Calculated properties

According to r2SCAN, Bi$_{4}$Si$_{9}$O$_{24}$ (space group #174) has an atomic volume of 13.8 Å^3/atom. At the VASP (PBEsol) level, a crystal of GaSb with beryllium doping of 10^19.35 per cm³, thermally annealed at 450 °C following 625 °C growth at anion share 1 under hydrogen at 10^−2 bar shows a log₁₀ of the free-hole density n$_{h}$ in cm⁻³ of 19.39, a thermal ionisation energy of the acceptor of 0.0100 eV, a log10 of the compensating charge density in cm⁻³ of 14.24 and a dopant supersaturation of -0.547 eV. According to r2SCAN, Ti$_{2}$CuN(10$\bar{1}$0) surface (space group #194) has a work function Φ of 3.88 eV. According to r2SCAN, Ru$_{2}$VSi (space group #225) has an atomic volume of 12.8 Å^3/atom. At the a hybrid's calculation of manganese's light (HSE06 ΔSCF on r²SCAN+U's structure, scaled to measurement) level, K2ZnP2O6 (space group P-421m) shows an emission energy E$_{em}$ of Mn²⁺ of 2.13 eV. At the HSE06+D3 level, gallium(II) sulfide (GaS) (space group #166) shows a theoretical band-gap energy of 2.24 eV. Measurements on GaS (3-layer polytype, R-3m) find a band gap of 2.55 eV (film, room-temperature photoluminescence). According to r2SCAN, NpSbO (space group #129) has a largest atom-resolved magnetic moment of 3.27 μ_B, a saturation magnetisation μ_0M_s of 0.00 T, an absolute value of the spin polarization at E$_{F}$ of 0.0 % and a magnetic energy difference ΔE = E$_{other}$ − E$_{FM}$ (lowest-energy other order) of -7 meV per magnetic atom. At the r²SCAN+rVV10 level, CsPaO$_{3}$(110) surface (space group #65) shows an E$_{vac}$ − E$_{VBM}$ of 4.45 eV. At the r2SCAN level, SrNi$_{2}$Si$_{2}$(001) surface (space group #139) (NM calculation) shows a surface energy γ of 1.14 J/m2. At the VASP (RPBE) level, Pt on Ru(0001) at 10000 Pa and 300 °C (remark: counted from water less hydrogen) shows an O adsorbate energy of 1.92 eV. According to HSE06, LuSb2O4Cl (space group P4/mmm, no. 123) has a theoretical band-gap energy of 1.80 eV. According to r2SCAN, LaNiCu$_{4}$ (space group #65) has a calculated density of 8.28 g/cm^3, a ΔE vs. competing phases of -2 meV atom⁻¹, a cohesive energy of 4.20 eV atom⁻¹ and an electronic DOS g(E$_{F}$) of 0.55 per eV per atom. According to r2SCAN, TbNiZn(10$\bar{1}$0) surface (space group #189) (NM calculation) has a surface energy γ of 1.41 J/m2. At the r2SCAN level, Sm$_{3}$Y$_{2}$Pd$_{2}$Sb (space group #42) (remark: 4f moments left out) shows a magnetic moment per atom of 0.00 μB per atom. According to VASP (HSE06 single points, Freysoldt), threefold vacancy beside Ta and Sr in HfO2 at Δμ(O) = −3 eV (remark: Fermi level 2 eV below the conduction edge) has a formation energy E$_{f}$ of 2.74 eV. According to HSE (33% exact exchange) defect energies in mass action, ZnTe, doped with 10^20.47 cm⁻³ As, grown at 1000 °C with anion share 0.22 and 10^0 bar of hydrogen, annealed at 450 °C has a log₁₀ of the free-hole density n$_{h}$ in cm⁻³ of 20.12.